Computed values

crystal  space group  system  experimental value  functional  remark  result
LiV3Te4  P63/mmc  (10-10) facet  -  r2SCAN+rVV10  -  electron work function 3.78 eV
Nd2TiVO6  P21/c  -  -  DFT-HSE06  4f levels left out  theoretical smallest direct gap 1.52 eV
AgCu2AsS4  I-42m  -  -  DFT-HSE06  -  theoretical smallest direct gap 1.20 eV; theoretical band gap with SOC 1.20 eV
Li5BO4  Pbca  (010) facet  -  DFT-r2SCAN  -  specific surface energy 0.73 J m⁻²
Zn2TeSe  P-4m2  -  -  G0W0@r2SCAN (with r2SCAN's spin-orbit coupling added)  -  theoretical spin-orbit-corrected G0W0 minimum direct gap 2.06 eV; theoretical energy difference between the lowest direct and fundamental quasiparticle gaps (G₀W₀ including spin–orbit coupling) 0.00 eV
In4As2Se3  C2  -  -  r2SCAN+rVV10  -  formation energy -0.53 eV per atom
Al3C2N  P63/mmc  -  -  DFT-r2SCAN  -  calculated density 3.03 g/cc; energy above the convex hull of competing phases 98 meV/atom; E_coh 5.71 eV per atom
ScZr5O9Se2F  Pmm2  -  -  DFT-r2SCAN  -  B0 79 GPa
ZnIn2SnO6  Pcca  -  -  r2SCAN+rVV10  -  magnetic moment 0.00 μB/atom
MnZrGeN3  C2  -  -  DFT-r2SCAN  -  formation energy -0.87 eV per atom
Mn2SiO5  C2/c  -  -  r2SCAN+U  -  mean atomic volume 11.3 Å^3/atom
Ba7Cu3Nb4O21  R3  double counting: following, bands: pbesol, kelvin: 600  -  PBEsol+DMFT at 600 K  -  percentage of magnetic-ion-derived states at the poorer edge of the DMFT gap Eg, reported as 0 if Eg is zero or set by a wide band 0.00 %
MgSc3GeN5  P-1  -  -  DFT-r2SCAN  -  calculated density 4.51 g/cc; energy above the convex hull of competing phases 199 meV/atom; E_coh 5.56 eV per atom
FeMoO4F  C2/c  -  -  DFT-HSE06  -  HSE06-calculated average altermagnetic (AM) splitting of opposite-spin bands 0.041 eV
sodium gallium hydride (NaGaH4)  P21/c  -  -  DFT-r2SCAN  -  total mass fraction releasable as H2 4.17 %
Mg4HfN4  P1  -  -  DFT-r2SCAN  -  formation energy -1.18 eV per atom
CdIn2PbAs4  I-42m  -  -  r2SCAN+rVV10  -  formation energy -0.19 eV per atom
WB2  Pnma  -  WB2 (P63/mmc): bulk modulus 349 GPa (powder, ultrasonic)  DFT-r2SCAN  -  B0 289 GPa
ordered K0.75Li0.25Ge  Pnma  (001) facet  -  DFT-r2SCAN  -  valence band maximum below the vacuum level 2.30 eV
Si3As2S3  Fm-3m  -  -  r2SCAN+rVV10  -  magnetic moment 0.00 μB/atom
ErCoGe  P63mc  -  -  DFT-r2SCAN  4f moments left out  magnetic moment 0.00 μB/atom
La2RhSe  P63/mmc  -  -  DFT-r2SCAN  -  mean atomic volume 28.0 Å^3/atom
Sr2YCoO5  P4/mmm  -  -  r2SCAN+U  -  theoretical band gap 0.00 eV
vanadium pentoxide (V2O5)  C2/m  (001) facet  -  DFT-r2SCAN  -  valence band maximum below the vacuum level 9.56 eV